crystal	space group	system	method	remark	result	measured
HgZnS2	Pmc21	-	HSE06	-	unit-cell edge length a 3.981 Å; unit cell dimension b 6.960 Å; c 6.571 Å; density ρ 6.021 g/cm^3; mean NN distance 2.404 Å; shortest interatomic distance 2.346 Å	-
beta-HgS	-	As_{Hg}, 1 in 27	r2SCAN	-	unit-cell edge length a 5.940 Å; mean distance between the dopant and its 4 nearest neighbours 2.500 Å; volumetric strain based on volume per atom 0.501 %	-
melilite-type ZnSr2Ge2OS6	-	Bi_{S} (next to 1 Ge), 1 in 12	r2SCAN	-	unit-cell edge length a 9.491 Å; c 6.346 Å; mean shortest interatomic distance from the doping site 2.583 Å; volumetric strain based on volume per atom 3.162 %	-
face-centered cubic Ir	-	Ag_{Ir}, 6.25% Ag	r2SCAN	-	unit-cell edge length a 3.858 Å; mean distance between the dopant and its 12 nearest neighbours 2.770 Å; volumetric strain based on volume per atom 1.066 %	-
CoGe2	-	slab cut parallel to the (100) plane, about 7 Å thick	PBEsol	-	unit-cell edge length a 3.333 Å; unit cell dimension b 7.012 Å; mean NN distance 2.392 Å; vertical distance between the top and bottom atoms 5.451 Å	-
zircon (ZrSiO4)	-	-	r2SCAN	-	unit-cell edge length a 6.624 Å; c 5.989 Å	a = 6.607, c = 5.982 Å (zircon)
BiSc2SbO8	No. 65	-	HSE06	-	unit-cell edge length a 6.640 Å; unit cell dimension b 6.918 Å; c 6.400 Å; density ρ 6.197 g/cm^3; mean NN distance 2.012 Å; shortest interatomic distance 1.955 Å	-
Sc2SbS	No. 166	O_{S}, 1 in 7	r2SCAN	-	unit-cell edge length a 3.844 Å; c 19.43 Å; mean distance between the dopant and its 6 nearest neighbours 2.432 Å; volumetric strain based on volume per atom -2.665 %	-
LaMn2SiN	Cmcm	Bi substituting for Mn, 1 in 12	PBEsol	not the ground state; doubtful	unit-cell edge length a 3.921 Å; unit cell dimension b 10.90 Å; c 6.942 Å; mean shortest interatomic distance from the doping site 2.639 Å; volumetric strain based on volume per atom 5.332 %	-
InLa	-	slab cut parallel to the (110) plane, about 14 Å thick	PBEsol	-	unit-cell edge length a 3.891 Å; unit cell dimension b 5.503 Å; mean NN distance 3.354 Å; vertical distance between the top and bottom atoms 11.27 Å	-
tetragonal SiS2	I-42d	Ni substituting for Si, 1 in 8	r2SCAN	-	unit-cell edge length a 5.583 Å; c 8.547 Å; mean distance between the dopant and its 4 nearest neighbours 2.155 Å; volumetric strain based on volume per atom -0.341 %	-
In5AgLa	No. 123	Sr_{La}, 1 in 4	r2SCAN	-	unit-cell edge length a 4.893 Å; c 7.589 Å; mean distance between the dopant and its 14 nearest neighbours 3.433 Å; volumetric strain based on volume per atom 0.479 %	-
MnB4O7	No. 63	Sn_{B} (site 1 of 2), 1 in 16	r2SCAN	-	unit-cell edge length a 10.98 Å; unit cell dimension b 6.717 Å; c 5.411 Å; mean distance between the dopant and its 4 nearest neighbours 2.007 Å; volumetric strain based on volume per atom 6.110 %	-
Ta3Zr2C5	No. 166	-	r2SCAN	-	unit-cell edge length a 3.216 Å; c 39.54 Å	-
GaZr3Hf3Sb2	No. 189	-	PBEsol	-	unit-cell edge length a 7.506 Å; c 3.860 Å; density ρ 9.895 g/cm^3; mean NN distance 2.823 Å; mean nearest-neighbour (NN) distance of zirconium for a coordination number of 11 3.148 Å	-
AlB2-type YB2	No. 191	Cr_{Y}, 1 in 8	r2SCAN	-	unit-cell edge length a 3.251 Å; c 3.802 Å; mean distance between the dopant and its 12 nearest neighbours 2.604 Å; volumetric strain based on volume per atom -4.520 %	-
GdFeO3-type VYO3	-	Pb_{Y}, 1 in 8	PBEsol	-	unit-cell edge length a 5.553 Å; unit cell dimension b 7.556 Å; c 5.249 Å; mean distance between the dopant and its 8 nearest neighbours 2.594 Å; volumetric strain based on volume per atom 0.873 %	-
chalcopyrite AgInS2	I-42d	Cr substituting for Ag, 1 in 8	r2SCAN	-	unit-cell edge length a 5.884 Å; c 11.33 Å; mean distance between the dopant and its 4 nearest neighbours 2.471 Å; volumetric strain based on volume per atom -0.393 %	-
GaIn2Se2S	No. 156	-	rVV10	-	unit-cell edge length a 3.967 Å; c 24.46 Å	-
Pt3YAs	No. 107	Ni_{Pt} (8-fold site), 1 in 15	r2SCAN	-	unit-cell edge length a 4.013 Å; c 11.21 Å; mean distance between the dopant and its 8 nearest neighbours 2.659 Å; volumetric strain based on volume per atom -1.118 %	-
LiSr2AgO4	P4/mmm	-	r2SCAN	-	unit-cell edge length a 5.711 Å; c 3.395 Å	-
Ba2P	No. 227	-	r2SCAN	-	unit-cell edge length a 13.39 Å; density ρ 3.381 g/cm^3; mean NN distance 3.203 Å; shortest interatomic distance 3.203 Å	-
L10 NiCo	-	-	PBEsol	-	unit-cell edge length a 2.422 Å; c 3.536 Å; density ρ 9.421 g/cm^3; mean NN distance 2.422 Å; shortest interatomic distance 2.422 Å	-
Sn4AgAuCo2	No. 10	-	r2SCAN	-	unit-cell edge length a 5.357 Å; unit cell dimension b 4.088 Å; c 7.090 Å	-
La2CuO4	Cmce	-	r2SCAN	-	unit-cell edge length a 5.312 Å; unit cell dimension b 13.14 Å; c 5.464 Å; density ρ 7.060 g/cm^3; mean NN distance 2.148 Å; mean nearest-neighbour (NN) distance of copper for a coordination number of 4 1.909 Å	a = 5.372, b = 13.188, c = 5.42 Å (powder X-ray diffraction, on the paper's own axes), density = 7.03 g/cm³ (single crystal, annealed in N2)
La6SbTe3S2	No. 12	-	r2SCAN	-	unit-cell edge length a 7.658 Å; unit cell dimension b 13.27 Å; c 7.856 Å	-
NbMo	P4/nmm	-	r2SCAN	-	unit-cell edge length a 4.549 Å; c 6.442 Å; density ρ 9.410 g/cm^3; mean NN distance 2.773 Å; shortest interatomic distance 2.760 Å	-
Ga7InP6Sb2	No. 6	Te_{Sb} (next to 3 Ga and 1 In), 1 in 4	r2SCAN	-	unit-cell edge length a 8.135 Å; unit cell dimension b 4.008 Å; c 11.95 Å; mean distance between the dopant and its 4 nearest neighbours 2.716 Å; volumetric strain based on volume per atom 0.470 %	-
SnIn2Ag2	No. 127	-	PBEsol	-	unit-cell edge length a 8.131 Å; c 3.290 Å; density ρ 8.613 g/cm^3; mean NN distance 2.920 Å; shortest interatomic distance 2.840 Å	-
Ti4Zr2HfN7	No. 160	Pb_{Ti} (site 1 of 4), 8.33% Pb	r2SCAN	-	unit-cell edge length a 3.171 Å; c 53.62 Å; mean distance between the dopant and its 6 nearest neighbours 2.487 Å; volumetric strain based on volume per atom 4.620 %	-
alpha-Cr2Ti	-	Si_{Ti}, 1 in 8	r2SCAN	-	unit-cell edge length a 6.788 Å; mean distance between the dopant and its 16 nearest neighbours 2.828 Å; volumetric strain based on volume per atom -1.534 %	-
RhSbSe4	-	2D sheet	r2SCAN	-	unit-cell edge length a 3.743 Å; unit cell dimension b 6.472 Å; vertical distance between the top and bottom atoms 3.003 Å	-